Simulation summary

* AgSb2Te3Cl (space group P21/m): r2SCAN+rVV10 magnetization M 0.00 Bohr magnetons per atom
* TaRhO4 (space group Cmm2): r²SCAN magnetization M 0.00 Bohr magnetons per atom
* 1:2 ordered perovskite Ta2CoBa3O9: r2SCAN+U (remark: the magnetic order is undecided) magnetization M 0.00 Bohr magnetons per atom [experiment: saturation moment per atom = 0.1033 μB (hexagonal (trigonal) triple perovskite, powder, 2.1 K, magnetisation isotherm)]
* InBrF2 (space group P3221): r2SCAN+rVV10 magnetization M 0.00 Bohr magnetons per atom